lacunar spinel GaNb4S8 by B3LYP → volume 20.2 Å³/atom; vs lab value: volume 19.14 Å³/atom (293 K, diffraction)
green phase BaGd2CuO5 by DFT (PBE) → volume 14.5 Å³/atom; vs lab value: volume 14.16 Å³/atom (diffraction)
alpha-Al2O3 (R-3c) by LAK → volume 8.6 Å³/atom; vs lab value: volume 8.49 Å³/atom (diffraction)
AuCu3-type YPt3 by vdW-DF2 → volume 19.4 Å³/atom; vs lab value: volume 16.84 Å³/atom (diffraction)
RbClO3 (R3m) by BEEF-vdW → volume 19.7 Å³/atom; vs lab value: volume 17.51 Å³/atom (diffraction)
orthorhombic Ba2SiO4 by rev-vdW-DF2 → volume 15.9 Å³/atom; vs lab value: volume 15.84 Å³/atom (diffraction)
AlBr3 (P2_1/c) by PBE0 (remark: it relaxed far from the starting structure) → volume 46.3 Å³/atom; vs lab value: volume 33.86 Å³/atom (diffraction)
Bi6Cu3S10I (Pnma) by HSE06+D3 → volume 22.6 Å³/atom; vs lab value: volume 23.98 Å³/atom (296 K, diffraction)
Na2Ti3O7 (P2_1/m) by HSE06 hybrid DFT → volume 12.1 Å³/atom; vs lab value: volume 12.16 Å³/atom (diffraction)
rutile SnO2 (P42/mnm) by HSE06+D3 → volume 11.8 Å³/atom; vs lab value: volume 11.97 Å³/atom (diffraction)
monoclinic Al2Mo3O12 by HSE06 hybrid DFT → volume 15.4 Å³/atom
cubic TiH2 by DFT (PBEsol) → volume 7.0 Å³/atom; vs lab value: volume 7.25 Å³/atom (diffraction)